Formula	Space group	System	Method	Cell volume per atom [Å³ per atom]	measured
sodium silver phosphide (Na₃Ag₃P₂)	R-3m, #166	-	r2SCAN+rVV10	21.8	-
umangite (Cu₃Se₂)	-	-	rev-vdW-DF2	17.5	volume 17.56 Å³/atom (diffraction)
Sr4Ga3GeN2	Pm	-	r2SCAN+rVV10	23.4	-
cadmium zirconate	R-3, #148	-	r2SCAN+rVV10	13.2	-
MgCuAl intermetallic	Imma, #74	-	DFT (PBEsol)	15.5	-
tungsten iron phosphide (WFeP)	Pnma, #62	spin polarisation off	DFT (r2SCAN)	11.9	-
rubidium sodium oxide (RbNaO)	P-62m, #189	-	r2SCAN+rVV10	17.7	-
tantalum iron arsenide (TaFeAs)	F-43m, #216	-	DFT (r2SCAN)	15.1	-